{"compound": "MgCd3Hg2S6", "space_group": "P3m1, no. 156", "method": "BEEF-vdW", "computed lowest direct band-gap energy E_dir [eV]": 0.486}
{"compound": "BaZnO2", "space_group": "P3121, no. 152", "system": "uniaxial [0001] strain of -2.4%", "method": "hybrid DFT (HSE06)", "computed lowest direct band-gap energy E_dir [eV]": 4.056}
{"compound": "B3N2P", "space_group": "Imm2", "system": "-0.5% biaxial strain in the (100) plane", "method": "DFT (r2SCAN)", "computed lowest direct band-gap energy E_dir [eV]": 1.065}
{"compound": "Ga5Al2P4As3", "space_group": "R3m, no. 160", "method": "MS2", "computed lowest direct band-gap energy E_dir [eV]": 1.631}
{"compound": "Pb4GeSe3Te2", "space_group": "R3m, no. 160", "system": "lattice parameters set to Pb4SnSe3Te2 values", "method": "hybrid DFT (HSE06)", "remark": "doubtful: the cells may differ in a second way, such as a distortion that only some of them made, so their differences needn't come from the stated change", "computed lowest direct band-gap energy E_dir [eV]": 1.055}
{"compound": "Rb2TiCl4Br2", "space_group": "I4/mmm, no. 139", "system": "ε_biax = +2.4% in the (001) plane", "method": "hybrid DFT (HSE06)", "computed lowest direct band-gap energy E_dir [eV]": 3.104}
{"compound": "Mg3Zn5S5Se3", "space_group": "P3m1", "method": "r2SCAN0", "computed lowest direct band-gap energy E_dir [eV]": 3.690}
{"compound": "WF3", "space_group": "C2/m, no. 12", "system": "+2.4% biaxial (001) strain at constant perpendicular cell length", "method": "r2SCAN+rVV10", "computed lowest direct band-gap energy E_dir [eV]": 0.688}
{"compound": "Sr2AuAs", "space_group": "Fm-3m, no. 225", "method": "hybrid DFT (HSE06)", "computed lowest direct band-gap energy E_dir [eV]": 1.051}
{"compound": "CdAl4As4S", "space_group": "R3m, no. 160", "system": "ε_biax = -0.75% in the (0001) plane", "method": "r2SCAN0", "computed lowest direct band-gap energy E_dir [eV]": 3.369}
{"compound": "Sr2HfPtO6", "space_group": "C2/m, no. 12", "method": "DFT (PBEsol)", "computed lowest direct band-gap energy E_dir [eV]": 1.832}
{"compound": "SrB2PtO6", "space_group": "R-3, no. 148", "system": "P = 2 GPa", "method": "hybrid DFT (HSE06)", "computed lowest direct band-gap energy E_dir [eV]": 4.269}
{"compound": "B3As2Sb", "space_group": "I-4m2, no. 119", "system": "ε_biax = +2% in the (001) plane", "method": "DD-RSH-CAM", "computed lowest direct band-gap energy E_dir [eV]": 1.239}
{"compound": "wurtzite ZnTe", "system": "applied [1-100]–[11-20] shear of +3.6%", "method": "hybrid DFT (HSE06)", "computed lowest direct band-gap energy E_dir [eV]": 2.175, "observed": "ZnTe (P63mc): band gap = 2.3 eV (nanostructure, micro-photoluminescence of single nanowires at room temperature)"}
{"compound": "CsAuZnTe2", "space_group": "Cmme, no. 67", "method": "DFT (PBEsol)", "computed lowest direct band-gap energy E_dir [eV]": 1.643}
{"compound": "CuIn2SbSe2", "space_group": "I-4m2, no. 119", "system": "lattice parameters set to CuIn2AsSe2 values", "method": "HISS", "computed lowest direct band-gap energy E_dir [eV]": 0.830}
{"compound": "HfZr2S2Se4", "space_group": "P3m1, no. 156", "system": "ε_biax = -0.75% in the (0001) plane", "method": "PBE0", "computed lowest direct band-gap energy E_dir [eV]": 2.298}
{"compound": "Na3AsSe4", "space_group": "I-42m, no. 121", "system": "lattice parameters set to Na3SbSe4 values", "method": "DSH", "computed lowest direct band-gap energy E_dir [eV]": 3.718}
{"compound": "Rb2LiYBr6", "space_group": "Fm-3m, no. 225", "system": "lattice parameters set to Rb2LiYCl6 values", "method": "hybrid DFT (HSE06)", "computed lowest direct band-gap energy E_dir [eV]": 5.177}
{"compound": "PtZnC4N4", "space_group": "P42/mcm, no. 132", "method": "HISS", "computed lowest direct band-gap energy E_dir [eV]": 6.244}
{"compound": "ordered CaS0.25Se0.75", "space_group": "P4/mmm, no. 123", "method": "DD-RSH-CAM", "computed lowest direct band-gap energy E_dir [eV]": 3.774}
{"compound": "BaCaSbBr", "space_group": "R-3m, no. 166", "method": "hybrid DFT (HSE06)", "computed lowest direct band-gap energy E_dir [eV]": 2.673}
{"compound": "Sr2Lu2Cu2Se3S3", "space_group": "Cm, no. 8", "method": "DFT (PBEsol)", "computed lowest direct band-gap energy E_dir [eV]": 1.202}
{"compound": "rhombohedral Se", "space_group": "R-3, no. 148", "method": "DD-PBE0", "computed lowest direct band-gap energy E_dir [eV]": 2.478, "observed": "Se (P3221): smallest direct gap = 1.95 eV (at an unstated temperature)"}